Ta2VCrNi2 in Amm2; GGA-PBE; volume 13.7 Å³ per atom
VO2 in Fm-3m; GGA-PBEsol; volume 8.6 Å³ per atom; vs experiment: VO2 (P21/c): volume 9.84 Å³/atom (diffraction)
YIn2GaO6 in R3; MACE-MPA-0 (machine-learned potential); volume 12.8 Å³ per atom
trigonal MoNbS₃Se in P3m1, trigonal, +2.4% (0001) biaxial strain; PBE+D3(BJ); volume 19.3 Å³ per atom
Si in Pm-3m, +2% biaxial strain in the (111) plane; LDA; volume 15.9 Å³ per atom; vs experiment: unstrained Si (Fd-3m): volume 20.02 Å³/atom (diffraction)
tetragonal barium triselenide (BaSe₃) in P4̄2₁m, tetragonal; PET-OMat-S (machine-learned potential); volume 29.7 Å³ per atom; vs experiment: volume 28.15 Å³/atom (diffraction)
trigonal Mo₃ZrC₂N₂ in P3̄m1, trigonal; PET-OMAD-S (machine-learned potential); volume 10.7 Å³ per atom
triclinic NaHZnP₂O₇ in P1̄, triclinic, uniaxial strain ε = +3% along [100]; GGA-PBE; volume 11.5 Å³ per atom; vs experiment: unstrained NaHZnP2O7 (P-1): volume 10.75 Å³/atom (diffraction)
tetragonal strontium chloride (SrCl₂) in P4₂/mnm, tetragonal; r²SCAN (remark: doubtful: two programs disagree under PBEsol); volume 33.6 Å³ per atom; vs experiment: SrCl2 (Fm-3m): volume 28.23 Å³/atom (diffraction)
SnGe6C in P3m1, +1% uniaxial strain along [0001]; PET-MAD-S 1.6 (machine-learned potential); volume 21.2 Å³ per atom
orthorhombic AlB₇N₈ in Imm2, orthorhombic, at p = 3 GPa; PBE+D3(BJ); volume 8.8 Å³ per atom
FeCoPtNi in Pmmm, +0.8% biaxial strain in the (001) plane; PW91; volume 12.6 Å³ per atom
tetragonal Ta₂CaLi₂O₇ in I4/mmm, tetragonal; r²SCAN; volume 11.7 Å³ per atom
SrAl4 in I4/mmm; PBE+D3(BJ); volume 21.6 Å³ per atom
rhombohedral AlScN₂ in R3̄m, rhombohedral, +0.5% (101̄0) biaxial strain; MACE-MPA-0 (machine-learned potential); volume 10.1 Å³ per atom
SnMgTe2 in R-3m; PET-OMat-S (machine-learned potential); volume 29.9 Å³ per atom
orthorhombic AuIn₃Ag₃Sb in Pmm2, orthorhombic; PET-OMAD-S (machine-learned potential); volume 21.0 Å³ per atom
rhombohedral antimony telluride (Sb₂Te₃) in R3̄m, rhombohedral; r2SCAN+D3(BJ); volume 32.7 Å³ per atom; vs experiment: volume 31.24 Å³/atom (diffraction)
trigonal Sn₂K₂Si₂O₇ in P3̄m1, trigonal; SevenNet-0 (machine-learned potential); volume 16.5 Å³ per atom
Al in Fm-3m; MACE-MPA-0 (machine-learned potential); volume 16.5 Å³ per atom; vs experiment: volume 16.60 Å³/atom (diffraction)
Mn3CoNi4 in Cmmm, -0.8% biaxial strain in the (001) plane; PET-OMat-S (machine-learned potential); volume 11.7 Å³ per atom
NaLi2Bi3S6 in C2/m, +1.5% biaxial strain in the (010) plane; GGA-PBE; volume 23.2 Å³ per atom
trigonal CaH₁₂O₆Br₂ in P321, trigonal; SevenNet-l3i5 (machine-learned potential); volume 11.2 Å³ per atom; vs experiment: volume 11.04 Å³/atom (diffraction)
monoclinic GeSiO₄ in P2₁/c, monoclinic, +1.2% (010) biaxial strain; GGA-PBE; volume 9.0 Å³ per atom